Q: What does PBEsol give for NiCoSi4 in P4/mmm (biaxial ε_∥ = +2%, (001) plane)?
A: The volume per atom is 12.9 Å^3/atom.

Q: What does PET-OMat-S+D3(BJ) (machine-learned potential) give for a 2D slab of ScSbSe2Te (biaxial in-plane strain ε = +2%)?
A: The E(ε) − E(0) is 5.301 meV per atom and the mean in-plane 2D stress (positive = tensile) is 1.492 N/m.

Q: What does PET-MAD-S 1.6 (machine-learned potential) give for GaIn2As3 in P3m1?
A: The formation enthalpy is -0.38 eV per atom.

Q: What does MACE-MPA-0 (machine-learned potential) give for Pb2GeSiO8 in Pm?
A: The volume per atom is 11.7 Å^3/atom.

Task: estimate the PBEsol result for TiSe2O6 in P21/c.
Answer: a-axis length 4.765 Å, cell length b 8.352 Å, lattice constant c 6.792 Å, density ρ 3.958 g cm⁻³, avg. NN distance r_NN 1.739 Å and β angle of the conventional unit cell 110.5 deg
Measurements on TiSe2O6 (P21/c) find a = 4.741, b = 8.255, c = 6.755 Å (crystal structure determination, on the paper's own axes).

Task: estimate the PET-OMat-S (machine-learned potential) result for YNbMo4 in F-43m.
Answer: volume per atom 18.5 Å^3/atom

Task: estimate the PBEsol result for AlScN2 in P4/mmm (under 9 GPa).
Answer: volume per atom 9.6 Å^3/atom

Task: estimate the HSE06@PBE result for Zr2SSe3 in P-3m1.
Answer: calculated band gap E_g 0.95 eV

Task: estimate the PBE+D3(BJ) result for Nb3MoS8 in R3m (remark: doubtful).
Answer: density of states within about 0.4 eV of the Fermi energy 0.567 states/eV per atom

Task: estimate the SevenNet-l3i5 (machine-learned potential) result for CoGe2 in Cmce.
Answer: formation enthalpy -0.18 eV per atom

Q: What does MACE-MPA-0 (machine-learned potential) give for MoTa5C6 in Cmmm?
A: The formation enthalpy is -0.53 eV per atom.

Q: What does LAK give for FeNi3 in R-3m?
A: The density of states within about 0.2 eV of the Fermi energy is 0.786 states/eV per atom, the mean carrier speed at the Fermi energy is 3.995 10⁵ m/s, the spin polarization around the Fermi energy is -68.83 % and the maximum spin magnetic moment on a single atom is 2.865 μ_B.
In experiments on FeNi3 (phase not stated), the ordered moment is 2.91 μB (for Fe).

Task: estimate the PET-MAD-S 1.6 (machine-learned potential) result for V3HfN4 in R-3m (remark: without LO-TO splitting).
Answer: highest phonon wavenumber at q = 0 (without LO–TO splitting) 618 cm⁻¹

Task: estimate the PBE result for MnNaAsO4 in Pnma (remark: not the ground state).
Answer: volume per atom 13.2 Å^3/atom
When it is measured, the volume is 12.76 Å³/atom (diffraction).

Task: estimate the rigid-ion Morse (force field) result for GeSiO4 in Cmmm (ε_[001] = +1.2%, uniaxial).
Answer: volume per atom 8.9 Å^3/atom

Q: What does HSE06@PBE give for chalcopyrite AgGaSe2 in I-42d (-3.6% biaxial strain in the (001) plane, other dimensions held)?
A: The calculated lowest direct bandgap is 1.532 eV.
Measurements on unstrained AgGaSe2 (chalcopyrite, I-42d) find a band gap of 1.8 eV (298 K, direct).

Q: What does MS2 give for SnZnCo2 in P4/mmm (ferromagnetic configuration)?
A: The net magnetization is 0.33 Bohr magnetons per atom.

Task: estimate the LDA result for Sn3Si5 in Cm (-1.2% uniaxial strain along [100]).
Answer: volume per atom 24.2 Å^3/atom

Q: What does LDA give for inverse perovskite Sr3NSb?
A: The volume per atom is 26.2 Å^3/atom.

Task: estimate the PBE result for a 2D slab of C.
Answer: minimum optical phonon frequency ω_min at the Γ point (imaginary modes negative) 870.4 cm⁻¹

Task: estimate the rev-vdW-DF2 result for AlPN2 in P3m1.
Answer: density of states within about 0.4 eV of the Fermi energy 0.247 states/eV per atom

Task: estimate the PET-OMat-S (machine-learned potential) result for Cs2Ge2Br3I3 in Pmmm.
Answer: minimum optical phonon frequency ω_min at the Γ point (imaginary modes negative) -131.8 cm⁻¹

Q: What does MACE-MPA-0 (machine-learned potential) give for GaAgTe2 in C2/m?
A: The volume per atom is 25.4 Å^3/atom.
Experiment gives GaAgTe2 (I-42d) a volume of 29.51 Å³/atom (diffraction).

Q: What does PBE give for Cr2Ti2MoN5 in R3m?
A: The volume per atom is 9.4 Å^3/atom.

Task: estimate the PBEsol result for BaNCTeCl in P21/m (remark: doubtful: it includes the strain energy of another functional's geometry).
Answer: formation enthalpy -0.88 eV per atom

Task: estimate the PBE+D3 result for AlGa3N4 in Pm.
Answer: m_e* 0.20 m0

Task: estimate the SCAN result for SbAl2PAs2 in Imm2 (remark: doubtful).
Answer: density of states within about 0.2 eV of the Fermi energy 0.120 states/eV per atom

Q: What does PBEsol give for TiSi in Cmmm?
A: The a-axis length is 3.632 Å, the cell length b is 4.102 Å, the lattice constant c is 3.788 Å, the density ρ is 4.470 g cm⁻³ and the avg. NN distance r_NN is 2.624 Å.
Experimentally, TiSi (Pnma) has a density of 4.32 g/cm³ (X-ray).

Task: estimate the PBE result for GaCa4LiAs4 in Cm.
Answer: minimum optical phonon frequency ω_min at the Γ point (imaginary modes negative) 78.95 cm⁻¹

Task: estimate the SevenNet-0 (machine-learned potential) result for Ba2TiNbO6 in P4/mmm (remark: without LO-TO splitting).
Answer: highest phonon wavenumber at q = 0 (without LO–TO splitting) 513 cm⁻¹

Q: What does MACE-MPA-0 (machine-learned potential) give for CoNiCu2 in Cmmm?
A: The B_0 is 158 GPa.

Q: What does MACE-MPA-0 (machine-learned potential) give for Zr2SrBaO6 in Pmm2 (ε_[001] = -1.2%, uniaxial)?
A: The volume per atom is 15.0 Å^3/atom.